First-principles data

crystal & symmetry & case & method & remark & EA [eV] & experiment \\
\hline
CsKCd2P2 & P-3m1 & (11-20) surface, 6.6 Å film & DFT (LDA) & - & 3.38 & - \\
Mo$_{2}$WSe$_{4}$Te$_{2}$ & - & Bi replacing Se (BiSe) (site 2 of 4) in a sheet, 1 in 12 & optB86b-vdW & doubtful & 5.32 & - \\
ZnO & R3m & (11-20) surface, 8.1 Å film & HISS & - & 3.66 & ZnO (P63mc): electron affinity 4.38 eV ((11-20) face) \\
In$_{5}$P$_{4}$Sb & - & (010)-cut slab, about 11 Å thick ({110} on the underlying cubic axes) & DFT-r2SCAN & - & 4.06 & - \\
(10$\bar{1}$1) In$_{2}$Te$_{3}$ surface & R$\bar{3}$c & 9.2 Å film & BLYP & - & 4.65 & - \\
(110) FrAt surface & Pm$\bar{3}$m & 16.5 Å film & DFT-HSE06 & - & 2.04 & - \\
(010) GaIn$_{3}$P$_{3}$Sb surface & Amm2 & 12.5 Å film & DFT-PBEsol & - & 4.32 & - \\
(111) vacancy-ordered double perovskite HfRb$_{2}$Cl$_{6}$ surface & - & 11.7 Å film & DFT-PBEsol & - & 2.77 & - \\
Ga$_{2}$In$_{2}$SSe$_{3}$ & Pm & free-standing 2D crystal, 1 layer & PBEsol+D3(BJ) & doubtful & 4.25 & - \\
(100) MoKPO$_{5}$Cl surface & P4/nmm & 12.9 Å film & HISS & - & 3.85 & - \\
GaSF & - & Ge replacing Ga (GeGa) in a sheet, 1 in 12 & DFT-r2SCAN & - & 5.73 & - \\
(001) ZnSnO$_{2}$ surface & P$\bar{1}$ & 13.3 Å film & DFT-r2SCAN & - & 3.63 & - \\
WSTe & Imm2 & free-standing 2D crystal, 2 layers & HISS & - & 3.68 & - \\
(001) NiInO$_{3}$ surface & Pnma & 5.1 Å film & DFT-PBEsol & - & 5.54 & - \\
(100) Ag$_{2}$KSbSe$_{4}$ surface & I$\bar{4}$2m & 7.0 Å film & r2SCAN+D4 & - & 3.91 & - \\
(11$\bar{2}$0) Ag$_{2}$CaSrAs$_{2}$ surface & P$\bar{3}$m1 & 6.7 Å film & DFT-r2SCAN & - & 3.88 & - \\
MgCd2HgTe4 & P3m1 & (11-20) surface, 4.6 Å film & DFT-r2SCAN & - & 3.25 & - \\
ZnNaCsS$_{2}$ & - & (001)-cut slab, about 8 Å thick (on the ordered crystal's own axes) & HSEsol & - & 1.99 & - \\
ZnTiN2 & Pna21 & (010) surface, 9.7 Å film & DFT (LDA) & - & 2.96 & - \\
SiP & R$\bar{3}$m & free-standing 2D crystal, 3 layers & DFT (LDA) & - & 4.55 & - \\
SbSeCl & C2/m & free-standing 2D crystal, 1 layer & mTASK & - & 4.16 & - \\
Mo$_{3}$WSe$_{4}$Te$_{4}$ & Cm & free-standing 2D crystal, 3 layers & rVV10 & doubtful & 5.35 & - \\
HgI2 & - & neutral Hg vacancy in a sheet, 24-atom cell & DFT-PBEsol & doubtful & 4.69 & - \\
HfPt2O6 & P-31m & (10-11) surface, 12.5 Å film & vdW-DF3-opt2 & - & 6.03 & - \\
(100) CdPb$_{2}$S$_{3}$ surface & Imm2 & 4.2 Å film & DFT-r2SCAN & - & 3.20 & - \\
(11$\bar{2}$0) BiAuSr surface & P6$_{3}$mc & 4.8 Å film & DFT-r2SCAN & - & 3.08 & - \\
In2TeS & - & sheet & DFT (LDA) & doubtful & 4.97 & - \\
Zr$_{2}$HfS$_{6}$ & R$\bar{3}$ & free-standing 2D crystal, 2 layers & rVV10 & - & 5.39 & - \\
(110) V$_{2}$SrO$_{6}$ surface & C2/m & 10.0 Å film & DFT-r2SCAN & doubtful: the cells may differ in a second way, such as a distortion that only some of them made, so their differences needn't come from the stated change & 3.77 & - \\
AlB2PAs2 & Imm2 & (100) surface, 3.5 Å film & DFT-PBEsol & - & 4.12 & - \\
(010) Au$_{2}$Rb$_{4}$O surface & C2/m & 10.8 Å film & r2SCAN+D3(BJ) & - & 1.71 & - \\
La2GeS5 & Pbam & (100) surface, 3.9 Å film & DFT-PBEsol & - & 5.23 & - \\